{"compound": "tetragonal PtNi8", "space_group": "I4/mmm", "method": "GAM", "net spin moment [μB/atom]": 0.7}
{"compound": "monoclinic NiPtBi3", "space_group": "P21/m", "system": "at 2 GPa", "method": "HISS+SOC", "theoretical E_g [eV]": 0.0}
{"compound": "orthorhombic silver antimony disulfide (AgSbS2)", "space_group": "Pnma", "method": "DD-r2SCANH", "theoretical E_g [eV]": 1.9, "expt.": "AgSbS2 (phase not stated): band gap 1.72 eV"}
{"compound": "orthorhombic CdCu3S3Se", "space_group": "Pmm2", "method": "r²SCAN", "volume per atom [Å3/atom]": 20}
{"compound": "rhombohedral zinc germanium diphosphide (ZnGeP2)", "space_group": "R3m", "method": "GGA-PBEsol", "theoretical E_g [eV]": 0.0, "expt.": "ZnGeP2 (I-42d): band gap 2.2 eV"}
{"compound": "monoclinic CoPt4Ni3Si4", "space_group": "Pm", "method": "SevenNet-0 (machine-learned potential)", "volume per atom [Å3/atom]": 13}
{"compound": "monoclinic Ga3PAs2", "space_group": "C2/m", "system": "ordered C2/m structure with 56% unlike-atom pairs", "method": "HISS", "D(E) averaged from about 0.4 eV below to about 0.4 eV above E_F [states/eV per atom]": 0.381}
{"compound": "trigonal ordered Ga0.5Al0.5Sb0.625As0.375", "space_group": "P3m1", "system": "-1.5% isotropic strain within the (11-20) plane", "method": "optPBE-vdW", "E_strained − E_unstrained [meV per atom]": 4.284, "average in-plane normal stress (+ tensile, − compressive) [GPa]": -1.656}
{"compound": "tetragonal Na2TlCl5", "space_group": "I4mm", "method": "GGA-PBEsol", "remark": "without LO-TO splitting", "top zone-centre optical mode [1/cm]": 284}
{"compound": "orthorhombic NiMnSb2O8", "space_group": "Cmmm", "method": "r²SCAN", "remark": "doubtful", "hole effective mass m_h* harmonically averaged over directions [m0]": 1.258}
{"compound": "rhombohedral COTe", "space_group": "R3m", "method": "optB88-vdW", "hole effective mass m_h* harmonically averaged over directions [m0]": 1.486}
{"compound": "rhombohedral zinc aluminum selenide (ZnAl2Se4)", "space_group": "R-3m", "system": "+2% isotropic strain within the (0001) plane", "method": "HSE06+D3", "theoretical E_g^dir [eV]": 2.008, "hole effective mass m_h* harmonically averaged over directions [m0]": 0.706, "E_strained − E_unstrained [meV per atom]": 7.202, "average in-plane normal stress (+ tensile, − compressive) [GPa]": 2.444, "expt.": "ZnAl2Se4 (I-4): band gap 3.52 eV (at 13 K, by optical spectroscopy, on a single crystal)"}
{"compound": "Ga2Si2O7", "space_group": "C2/m", "system": "-1.2% uniaxial strain along [001]", "method": "TASK", "CBM effective mass [m0]": 0.45}
{"compound": "K4Cu2AsSb", "space_group": "Amm2", "system": "-3% uniaxial strain along [100]", "method": "mTASK", "theoretical E_g [eV]": 2.1}
{"compound": "tetragonal YTiZrIr2", "space_group": "I-4m2", "method": "GGA-PBEsol", "D(E) averaged from about 0.2 eV below to about 0.2 eV above E_F [states/eV per atom]": 0.856, "G_VRH [GPa]": 33.65, "VRH Young's modulus [GPa]": 93.89, "C11 [GPa]": 181.3, "C12 [GPa]": 128.6, "C13 [GPa]": 126.9}
{"compound": "trigonal ordered Zr1.5Ti0.5InC", "space_group": "P3m1", "method": "SevenNet-l3i5 (machine-learned potential)", "remark": "without LO-TO splitting", "top zone-centre optical mode [1/cm]": 495}